* orthorhombic germanium(II) selenide, ultrathin sheet, 4-layer stack: HSE06@PBE calculated band gap 1.52 eV [expt.: GeSe (Pnma): band gap 1.26 eV (nanostructure, 4 layers, diffuse reflectance)]
* rhombohedral IrPd (R-3m): DFT-PBEsol calculated band gap 0.00 eV
* tetragonal silver aluminum ditelluride(110) surface (I-42d), 8.8-Å-thick slab: HSE06@PBE calculated band gap 2.10 eV [expt.: bulk AgAlTe2 (chalcopyrite, I-42d): band gap 2.2 eV]
* cubic SnHfZn4O8 (F-43m): HSE06@PBE calculated band gap 2.89 eV
* monoclinic Sn2GeSi(001) surface (C2/m), 7.5 Å film with H-terminated surfaces: DFT-PBE calculated band gap 0.75 eV
* alpha-cristobalite SiO2 (P41212), (001) surface, 8.9 Å film: DFT-HSE06 calculated band gap 5.23 eV [expt.: bulk SiO2 (phase not stated): band gap 9.0 eV (indirect)]
* monoclinic LiAsSe2(110) surface (C2/m), 16.3-Å-thick slab: DFT-PBEsol calculated band gap 0.25 eV [expt.: bulk LiAsSe2 (Cc): band gap 1.11 eV (powder)]
* FeB-type HfSi (Pnma), (100) surface, 6.8 Å film: DFT-PBEsol calculated band gap 0.00 eV
* BiSb3Se3Te3 (Cm), sheet, 2 layers: DFT-HSE06 (remark: doubtful: the step to a band edge, which was taken from another method's bands, may not hold here) calculated band gap 0.23 eV
* trigonal ZnHgO2(11-20) surface (P3m1), 6.7-Å-thick slab: PBE+D3 calculated band gap 1.33 eV
* hexagonal ZnPbSSe (P63mc): HSE06@PBE calculated band gap 1.23 eV
* Ga2AlSb3 (Cm): optB88-vdW calculated band gap 0.19 eV
* Mn3Ir (P63/mmc), (0001) surface, 8.0 Å film: DFT (LDA) (remark: doubtful) calculated band gap 0.00 eV [expt.: bulk Mn3Ir (L12 (AuCu3 type), Pm-3m): band gap 0 eV (metallic, no gap)]
* hexagonal gallium mononitride(10-10) surface, 5.5-Å-thick slab: HSE06@PBE calculated band gap 3.09 eV [expt.: bulk GaN (2H, P63mc): band gap 3.4 eV]
* alpha-tellurium(IV) oxide(001) surface, 11.2-Å-thick slab: DFT-HSE06 calculated band gap 4.21 eV [expt.: bulk TeO2 (α, P41212): optical gap 3.75 eV]
* rhombohedral BiSbSe3 (R3m), ultrathin sheet, 2-layer stack: PBE+D3(BJ) calculated band gap 0.37 eV